First-principles data

Within DFT-PBE, Fe2P (space group P4/nmm) is found to have a density of states within about 0.2 eV of the Fermi energy of 0.939 states/eV per atom, a near-E_F spin polarization of -60.92 % and a highest spin magnetic moment among all atomic sites of 1.766 μ_B. Experiment gives Fe2P (P-62m) an ordered moment of 0.92 μB (single crystal, for Fe, 77 K, polarized neutron diffraction at liquid-nitrogen temperature).